DFT results

[DFT (PBEsol)] pyrochlore La₂Ti₂O₇, biaxially strained by +2% in the (001) plane: ρ = 5.665 g/cm^3, mean distance to the closest neighbouring atom = 2.066 Å, distance from titanium to the closest atom in its first coordination shell = 1.986 Å, longest Ti bond length in the first coordination shell = 2.015 Å, εzz (z normal to the (001) plane) = -1.727 %; vs expt.: unstrained La2Ti2O7 (monoclinic layered perovskite, P21): density 5.78 g/cm³ (theoretical density from unit cell)
[DFT (PBEsol)] intermetallic Ni₃Sn₄ (C2/m), biaxially strained by +0.5% in the (001) plane: a-axis lattice constant = 12.18 Å, lattice constant b = 4.054 Å, cell parameter along the c axis = 5.167 Å, ρ = 8.789 g/cm^3, mean distance to the closest neighbouring atom = 2.573 Å, distance from nickel to the closest atom in its first coordination shell = 2.525 Å; vs expt.: Ni3Sn4 (C2/m): a = 12.214, b = 4.06, c = 5.219 Å (diffraction, on the paper's own axes); unstrained Ni3Sn4 (C2/m): density 8.65 g/cm³ (298 K)
[r2SCAN meta-GGA] Al2PAs (P3m1), -4.5% biaxial strain in the (11-20) plane: cell volume per atom = 20.5 Å³/atom
[SCAN] silver gallium oxide AgGaO₂ (R3m) (remark: doubtful: it includes the strain energy of another functional's geometry): relative total energy (I-42d phase taken as zero) = -22.67 meV atom⁻¹
[GW (G₀W₀@PBE)] Li₆NBr₃ (Fm-3m), pressure: 16 GPa: calculated bandgap energy = 3.69 eV
[PET-OMat-S (machine-learned potential)] SiC (P-6m2): relative total energy (R3m phase taken as zero) = 1318 meV atom⁻¹
[DFT (PBEsol)] In4Al2As3Sb3 (P3m1), +1.6% uniaxial strain along [11-20]: cell volume per atom = 29.8 Å³/atom
[r2SCAN meta-GGA] WTaCN (Pm): cell volume per atom = 10.7 Å³/atom